First-principles data

At the WC level, CaMn2O4 (space group Fddd) shows a calculated largest energy gap near the Fermi level of 1.464 eV and a calculated E_LUMO − E_HOMO of 1.464 eV. At the WC level, MgZn2O3 (space group P63mc) shows a calculated largest energy gap near the Fermi level of 1.370 eV and a calculated E_LUMO − E_HOMO of 1.370 eV. Experiment gives MgZn2O3 (alloy, P63mc) a band gap of 3.99 eV (film, optical transmission). At the PBEsol level, an antimony dopant on a magnesium site (site 2 of 3) in Mg5ZnO6 (space group Cmmm) (substitution level 1/10) shows a calculated largest energy gap near the Fermi level of 1.485 eV and a calculated E_LUMO − E_HOMO of 0.000 eV. At the mBJ level, a chlorine dopant on an oxygen site (site 1 of 2) in ScBi2FeO6 (space group R3) (16.7% Cl substitution) (remark: not the ground state; doubtful) shows a calculated largest energy gap near the Fermi level of 1.619 eV. At the HSE06@PBE level, the neutral arsenic vacancy (site 4 of 4) in Ba2As2Se5 (space group P21) (supercell size: 36 atoms) shows a calculated largest energy gap near the Fermi level of 0.800 eV, a calculated E_LUMO − E_HOMO of 0.595 eV, a total spin moment m_s of the cell of 0.996 Bohr magnetons and a maximum site-projected spin moment of 0.134 Bohr magnetons. Measurements on undoped Ba2As2Se5 (monoclinic Ba2As2Se5 type, P21) find a band gap of 1.45 eV (powder, diffuse reflectance). According to PBE+D3, the neutral copper vacancy in Ba2CuO2Cl (space group R-3m) (supercell size: 24 atoms) has a calculated largest energy gap near the Fermi level of 2.626 eV and a calculated E_LUMO − E_HOMO of 0.000 eV. According to HSE06@PBE, a carbon dopant on a nitrogen site in tetragonal LiH2N (12.5% C substitution) has a calculated largest energy gap near the Fermi level of 3.196 eV, a calculated E_LUMO − E_HOMO of 3.196 eV, a total spin moment m_s of the cell of 1 Bohr magnetons and a maximum site-projected spin moment of 0.255 Bohr magnetons. At the GFN1-xTB (tight binding) level, a phosphorus dopant on a silicon site (site 4 of 8) in ordered Ge0.0625Si0.9375 (space group Amm2) (substitution level 1/30) shows a calculated largest energy gap near the Fermi level of 0.291 eV and a calculated E_LUMO − E_HOMO of 0.000 eV. According to HSE06, a nitrogen dopant on an oxygen site (site 1 of 3) in Si2GeO6 (space group C2) (16.7% N substitution) (remark: doubtful) has a calculated largest energy gap near the Fermi level of 2.891 eV. According to PBE, KCuNb2O6 (space group R32) has a calculated largest energy gap near the Fermi level of 0.305 eV and a calculated E_LUMO − E_HOMO of 0.305 eV. At the LDA level, YAl2N3 (space group P21/m) shows a calculated largest energy gap near the Fermi level of 1.475 eV and a calculated E_LUMO − E_HOMO of 1.475 eV. At the HSE06@PBE level, a neutral native oxygen interstitial in ordered Mg0.5Zn0.5WO4 (space group P2) (supercell size: 24 atoms) shows a calculated largest energy gap near the Fermi level of 4.561 eV and a calculated E_LUMO − E_HOMO of 4.561 eV. At the B3LYP level, ordered Hf0.5Ti0.5O2 (space group I-4m2) shows a calculated largest energy gap near the Fermi level of 4.025 eV and a calculated E_LUMO − E_HOMO of 4.025 eV. As measured, Hf0.5Ti0.5O2 (orthorhombic, Pbcn) has an optical gap of 3.42 eV (nanostructure, nanocrystalline sputtered film, allowed indirect transition, optical transmission). According to PBEsol, an indium dopant on a silicon site in gamma-Mg2SiO4 (substitution level 1/4) has a calculated largest energy gap near the Fermi level of 3.692 eV and a calculated E_LUMO − E_HOMO of 0.000 eV. In experiments on undoped Mg2SiO4 (forsterite, Pnma), the band gap is 7.8 eV. At the LDA level, ordered Cd0.5Hg0.5I2 (space group P-4m2) shows a calculated largest energy gap near the Fermi level of 1.220 eV and a calculated E_LUMO − E_HOMO of 1.220 eV. At the PBEsol0 level, a phosphorus dopant on an oxygen site (next to 2 Zr) in ordered PbZr0.5Ti0.5O3 (space group Pmm2) (8.33% P substitution) shows a calculated largest energy gap near the Fermi level of 1.132 eV, a calculated E_LUMO − E_HOMO of 0.000 eV and a maximum site-projected spin moment of 0.309 Bohr magnetons. According to PBE, a cadmium dopant on an indium site in InAlGaBP4 (space group Pm) (substitution level 1/4) has a calculated largest energy gap near the Fermi level of 0.280 eV and a calculated E_LUMO − E_HOMO of 0.000 eV. According to HSE06, chalcopyrite MgSnAs2 has a calculated largest energy gap near the Fermi level of 1.332 eV and a calculated E_LUMO − E_HOMO of 1.332 eV. At the PBEsol level, a carbon dopant on a phosphorus site in B3P2N (space group Cmc21) (substitution level 1/16) shows a calculated largest energy gap near the Fermi level of 1.552 eV and a calculated E_LUMO − E_HOMO of 0.000 eV. At the PBE0@PBE level, zinc-blende GaN (space group F-43m) shows a calculated largest energy gap near the Fermi level of 3.700 eV and a calculated E_LUMO − E_HOMO of 3.700 eV. In the lab, GaN (F-43m) shows a band gap of 3.28 eV. At the PBEsol level, neutral lithium at an interstitial site in γ-Ge3N4 (space group Fd-3m) (supercell size: 28 atoms) shows a calculated largest energy gap near the Fermi level of 1.821 eV and a calculated E_LUMO − E_HOMO of 0.000 eV. According to r²SCAN+D3(BJ)-ATM, InGaAl2Sb4 (space group P-4m2) has a calculated largest energy gap near the Fermi level of 0.709 eV and a calculated E_LUMO − E_HOMO of 0.709 eV. According to HSE06@PBE, a nitrogen dopant on an oxygen site (site 1 of 4) in ordered Mg0.25Zn0.75O (space group Cm) (-2.4% (11-20) epitaxial strain, dopant fraction 1/16) (remark: doubtful) has a calculated largest energy gap near the Fermi level of 1.292 eV. Experiment gives Mg0.25Zn0.75O (alloy, P63mc) a band gap of 3.83 eV (film, optical absorption). At the HSE06@PBE level, an antimony dopant on a selenium site in GeSSe (space group Cc) (12.5% Sb substitution) (remark: doubtful) shows a calculated largest energy gap near the Fermi level of 0.671 eV. According to r2SCAN, neutral sulfur on the selenium site (next to 1 Hf and 2 Zr) in a sheet of Hf2ZrS3Se3 (supercell size: 27 atoms) has a calculated largest energy gap near the Fermi level of 1.025 eV and a calculated E_LUMO − E_HOMO of 1.025 eV. At the HSE06@PBE level, Sb substituting for Si (site 2 of 2) in GeSi3O8 (space group P-4) (1 in 6) shows a calculated largest energy gap near the Fermi level of 3.323 eV, a calculated E_LUMO − E_HOMO of 1.386 eV, a total spin moment m_s of the cell of 1 Bohr magnetons and a maximum site-projected spin moment of 0.194 Bohr magnetons. According to HSE06@PBE, a neutral Ge-on-Si antisite (4-fold site) in Si5C4Ge (space group I-4) (40-atom cell) has a calculated largest energy gap near the Fermi level of 1.660 eV and a calculated E_LUMO − E_HOMO of 1.660 eV. At the PBE+D3 level, a germanium dopant on a silicon site in SiO2 (space group I4/mcm) (substitution level 1/8) shows a calculated largest energy gap near the Fermi level of 4.285 eV and a calculated E_LUMO − E_HOMO of 4.285 eV. Experiment gives undoped SiO2 (phase not stated) a band gap of 9.1 eV (298 K). At the optB88-vdW level, a tantalum dopant on a molybdenum site (next to 6 S) in MoSSe (space group P-6m2) (substitution level 1/8) shows a calculated largest energy gap near the Fermi level of 0.597 eV and a calculated E_LUMO − E_HOMO of 0.000 eV. In the lab, MoSSe (Janus 1H monolayer, P3m1) shows an optical gap of 1.75 eV (monolayer, 77 K, photoluminescence). At the PBE level, a phosphorus dopant on an oxygen site in MgO (substitution level 1/16) shows a calculated largest energy gap near the Fermi level of 3.046 eV and a calculated E_LUMO − E_HOMO of 0.000 eV. As measured, undoped MgO (Fm-3m) has a band gap of 7.8 eV (direct). At the PBE level, C substituting for N (site 2 of 3) in YSc4InN6 (space group C2) (1 in 18) shows a calculated largest energy gap near the Fermi level of 0.491 eV and a calculated E_LUMO − E_HOMO of 0.000 eV. According to PBE, rutile GeO2 (space group P42/mnm) has a calculated largest energy gap near the Fermi level of 0.924 eV and a calculated E_LUMO − E_HOMO of 0.924 eV. As measured, it has a band gap of 4.68 eV (rutile, 10 K, optical absorption).